First-principles data

AlSiCN (P3m1), +1.2% biaxial strain in the (0001) plane / LDA / lowest optical phonon frequency at Γ (imaginary shown as negative) 248.8 cm^-1 / average high-frequency dielectric constant 5.752 / directionally averaged long-wavelength refractive index 2.398 / birefringence (n_e − n_o) -0.008
H (No. 194), pressurized to 2 GPa / TASK / calculated band-gap energy 10.49 eV; vs experiment: H2 (solid, P63/mmc) at ambient pressure: band gap = 15.0 eV (solid molecular hydrogen)
OsInOCl4 (No. 12) / SCAN+rVV10 / calculated band-gap energy 0.00 eV
AuCuSi (No. 216) / LDA / calculated band-gap energy 0.00 eV
NaLuPo2 (No. 166), +0.8% uniaxial strain parallel to [11-20] / r²SCAN / V/N 33.2 Å³ per atom
rutile NbO2 (P42/mnm) / PBEsol / V/N 11.7 Å³ per atom; vs experiment: NbO2 (I41/a): volume = 11.72 Å³/atom (diffraction)
Si3As4 (No. 227) / PET-OMat-S (machine-learned potential) / enthalpy of formation 0.15 eV per atom
beta-W / revTPSS / V/N 15.7 Å³ per atom; vs experiment: volume = 16.42 Å³/atom (diffraction)
BaGa (No. 166), -3% uniaxial strain parallel to [11-20] / PET-OMat-S (machine-learned potential) (remark: without LO-TO splitting) / top zone-centre optical mode 209 cm^-1
TiW3 (No. 71) / PBEsol+DMFT / largest lasting magnetic moment of any d shell in the paramagnetic regime 0.102 Bohr magnetons / largest instantaneous d-shell moment m_inst 1.585 Bohr magnetons / m*/m_band 1.051
KTlAu2Te2 (C2/m) / LAK / average DOS within approximately ±0.4 eV of the Fermi level 0.053 states/eV per atom
ZnPbSn2S2Se2 (No. 10) / PET-OMAD-S (machine-learned potential) (remark: doubtful: the cell and its end members may not have kept one structure) / energy of mixing ΔE_mix (reference states: PbSnSSe and ZnSnSSe, both in space group P2/m) 54.43 meV per atom
chalcopyrite CdGeAs2 / LDA / highest zone-center phonon frequency of the computed cell 263.6 cm^-1
Ba5SnS6 (No. 12) / PBEsol / V/N 30.4 Å³ per atom
Al5P3O3 (No. 25) / PBEsol / v_t (polycrystal) 3.896 km s⁻¹ / Debye temperature from elastic constants 496.5 K
InGaAl2P3Sb (No. 8) / PBEsol / estimated Vickers hardness (empirical correlation) 5.717 GPa / longitudinal sound speed in the polycrystalline material 5.501 km s⁻¹ / v_t (polycrystal) 3.070 km s⁻¹ / Debye temperature from elastic constants 355.7 K
Cs2PbCl2At2 (No. 139) / LDA (remark: without LO-TO splitting) / top zone-centre optical mode 142 cm^-1
NbZr2C (Cmcm) / PBEsol / enthalpy of formation -0.22 eV per atom
SrMg2InSn (No. 107) / HISS+SOC / lowest optical phonon frequency at Γ (imaginary shown as negative) 75.19 cm^-1
La2ZnSi (No. 26) / PBEsol (remark: doubtful) / electron-phonon coupling parameter 0.980 / electron mean free path at room temperature 1.230 nm
CaMg2Pt2 (I4/mmm) / r²SCAN / V/N 20.5 Å³ per atom
YAgPb2S4 (No. 10) / LDA / enthalpy of formation -0.97 eV per atom
Mg2CdHgSe4 (No. 6) / r²SCAN (remark: doubtful) / average high-frequency dielectric constant 5.600 / directionally averaged long-wavelength refractive index 2.366
Zr4Rh4BiSb3 (No. 215) / r²SCAN / V/N 21.1 Å³ per atom
Pb3ZnSn2Te6 (No. 38), lattice fixed to that of Pb3CdSn2Te6 / PBEsol / calculated band-gap energy 0.00 eV
ScHf2N3 (Immm) / PBEsol / longitudinal sound speed in the polycrystalline material 6.828 km s⁻¹ / v_t (polycrystal) 4.120 km s⁻¹ / Debye temperature from elastic constants 604.7 K
CdSnAsSb (R3m), +4.5% uniaxial strain along [0001] / PET-OMat-S (machine-learned potential) / E_strained − E_unstrained 9.950 meV per atom / uniaxial normal stress (compression negative) 1.991 GPa
CrPtS2 (No. 166) / r²SCAN (remark: doubtful: it relaxed to a cell whose proportions differ from the given one's by over 8%; without LO-TO splitting) / top zone-centre optical mode 452 cm^-1
KRb3Pt2H4 (No. 115), -2.4% uniaxial strain parallel to [100] / r²SCAN / unit-cell edge length c 8.086 Å / calculated density 4.433 g/cm^3 / mean nearest-neighbour distance 2.118 Å / d_min(H–first shell) 1.655 Å / longest H–neighbour distance in the first coordination sphere 1.657 Å / average transverse strain 0.788 %
Hf2V3Cu (R-3m), on the lattice of Hf2V3Pt / PBEsol / average DOS within approximately ±0.2 eV of the Fermi level 1.120 states/eV per atom / Drude plasma energy ħω_p averaged over directions 3.579 eV / ħω_p,ab 3.703 eV / Drude plasma energy ħω_p along the c axis 3.319 eV / direction-averaged ρλ 10.68 10⁻¹⁶ Ω m² / basal-plane resistivity scaling figure of merit (ρ_0λ) 9.945 10⁻¹⁶ Ω m²
TiOsTe (F-43m) / PET-OMAD-S (machine-learned potential) (remark: without LO-TO splitting) / top zone-centre optical mode 211 cm^-1
Cs2CaI2Cl2 (I4/mmm) / r2SCAN+D3(BJ) / V/N 45.9 Å³ per atom